First-principles data

crystal & symmetry & case & functional & result & expt. \\
\hline
trigonal CaGdCu2Ge2 & P-3m1, no. 164 & - & r2SCAN meta-GGA & magnetic moment 1.18 μB per atom & - \\
monoclinic Na7Fe2S6 & C2/m, no. 12 & - & r2SCAN meta-GGA & density 2.37 g/cm³; energy above competing phases 6 meV/atom; cohesive energy 3.43 eV/atom & - \\
orthorhombic CsMg6Se6Br & Imm2, no. 44 & - & r2SCANh & formation energy -1.54 eV per atom & - \\
tetragonal Ca3Mn5N8 & P-4, no. 81 & - & r2SCAN meta-GGA & density 4.15 g/cm³; energy above competing phases 127 meV/atom; cohesive energy 4.48 eV/atom; states at Fermi level 0.04 per eV per atom & - \\
L12 Fe3Ni & - & - & r2SCAN meta-GGA & magnetic moment 2.29 μB per atom & - \\
Fe2NiIr & P4/mmm & - & r2SCAN meta-GGA & density 11.96 g/cm³; energy above competing phases 66 meV/atom; cohesive energy 5.38 eV/atom; states at Fermi level 0.82 per eV per atom & - \\
rock-salt lanthanum monophosphide & Fm-3m, no. 225 & - & r2SCAN meta-GGA & volume 28.0 Å³ per atom & volume = 27.18 Å³/atom (diffraction) \\
tetragonal LaCeNi4As4 & P4/mmm, no. 123 & - & r2SCAN meta-GGA & magnetic moment 0.00 μB per atom & - \\
Rb3LaI6 & R3 & - & r2SCAN meta-GGA & magnetic moment 0.00 μB per atom & - \\
cubic ZrTiZn4 & F-43m, no. 216 & - & r2SCAN meta-GGA & density 7.07 g/cm³; energy above competing phases -5 meV/atom; cohesive energy 3.05 eV/atom; states at Fermi level 0.37 per eV per atom & - \\
MnAlB & Cmcm & - & r2SCAN meta-GGA & density 4.89 g/cm³; energy above competing phases 32 meV/atom; cohesive energy 4.64 eV/atom; states at Fermi level 0.26 per eV per atom & - \\
monoclinic Mn2(NH3)S2 & P21/m, no. 11 & - & r2SCAN meta-GGA & volume 15.1 Å³ per atom & - \\
trigonal K2AuCrF6 & P-3m1, no. 164 & - & r2SCAN with spin-orbit coupling in second variation & orbital moment of the most magnetic atom in r2SCAN -0.022 μB & - \\
perovskite YVO3 & Pnma, no. 62 & - & r2SCAN meta-GGA & largest atomic moment 1.44 μB; magnetisation 0.00 T; lead of parallel spins over the best other order -7 meV per magnetic atom & ordered moment = 1.72 μB (low-temperature perovskite phase (below 75 K), single crystal, for V, neutron diffraction magnetic refinement) \\
YCoAl & Cmcm & - & DFT (PBE) & volume 17.4 Å³ per atom & - \\
tetragonal TbNi2BeSi & I4mm, no. 107 & - & DFT (PBE) & density 7.28 g/cm³; energy above competing phases 82 meV/atom; states at Fermi level 0.81 per eV per atom & - \\
cubic CsSrCl3 & Pm-3m & - & r2SCAN meta-GGA & magnetic moment 0.00 μB per atom & - \\
CdSe & Cmcm & - & r2SCAN+rVV10 & magnetic moment 0.00 μB per atom & - \\
rhombohedral Mn2CrReO6 & R3, no. 146 & - & r2SCAN+U & calculated least direct gap 0.29 eV & - \\
tetragonal lithium tetrathiophosphate & I-42m, no. 121 & - & r2SCAN meta-GGA & density 1.91 g/cm³; energy above competing phases 10 meV/atom; cohesive energy 3.56 eV/atom & - \\
tetragonal Rh2VSi & I4/mmm, no. 139 & - & r2SCAN meta-GGA & density 9.00 g/cm³; cohesive energy 5.73 eV/atom & - \\
cubic Ca3PtO & Pm-3m, no. 221 & - & DFT (PBE) & magnetic moment 0.00 μB per atom & - \\
FeRhO3 & P63/mmc & transition: Néel & r2SCAN+U fit to orders & Curie-Weiss temperature by the fit to orders -1499 K & - \\
monoclinic FePtO4 & P2/c, no. 13 & - & r2SCAN meta-GGA & largest atomic moment 3.27 μB; magnetisation 0.00 T; size of the spin polarisation at Fermi level 0.0 %; lead of parallel spins over the best other order -17 meV per magnetic atom & - \\